formula; symmetry; system; method; remark; volume [Å^3/atom]; expt.
As2 Ga3 P1; Imm2, No. 44; -; GFN1-xTB (tight binding); -; 23.5; -
Al3 N1 Sb2; P3m1, No. 156; -; MACE-MPA-0 (machine-learned potential); doubtful: it relaxed to a cell whose proportions differ from the given one's by over 8%; 21.7; -
AlB2-type tantalum diboride; P6/mmm, No. 191; -; rSCAN; -; 9.1; volume = 8.98 Å³/atom (diffraction)
ordered ZnS0.8Se0.2; R3m, No. 160; -; PET-OMAD-S (machine-learned potential); -; 19.8; -
Ag-Cu-Al compound AgCuAl3; Cm, No. 8; +1.6% uniaxial strain along [100]; GGA-PBEsol; -; 15.1; -
wurtzite cadmium monosulfide; P63mc, No. 186; -; RPBE; -; 27.1; volume = 25.12 Å³/atom (diffraction)
alpha-zirconium; -; -; r²SCAN; -; 23.5; volume = 23.28 Å³/atom (diffraction)
ScNbO4 (scandium orthoniobate); P-4m2, No. 115; -; GGA-PBEsol; -; 10.4; -
Cl4 P4 W6 Y1; P-1, No. 2; -; PET-MAD-S 1.6 (machine-learned potential); -; 19.2; -
Al3 As2 P1; Imm2, No. 44; -0.5% uniaxial strain along [010]; PBE+D3; -; 22.4; -
alpha-trizinc diphosphide; P42/nmc, No. 137; -; r²SCAN; -; 18.3; volume = 18.59 Å³/atom (diffraction)
RuAl (ruthenium monoaluminide); R-3m, No. 166; -; GGA-PBEsol; -; 13.8; RuAl (Pm-3m): volume = 13.39 Å³/atom (diffraction)
Al2 As1 N1; F-43m, No. 216; -; PET-OMAD-S (machine-learned potential); -; 16.3; -
RuFe2Pd; P4/mmm; -1.6% uniaxial strain along [100]; GGA-PBEsol; doubtful; 12.9; -
HgZnSTe; P-4m2; -; GGA-PBE; -; 27.9; -
B2 nickel monoaluminide; -; at 4 GPa; MEAM (force field); -; 11.6; NiAl (Pm-3m) at ambient pressure: volume = 11.96 Å³/atom (diffraction)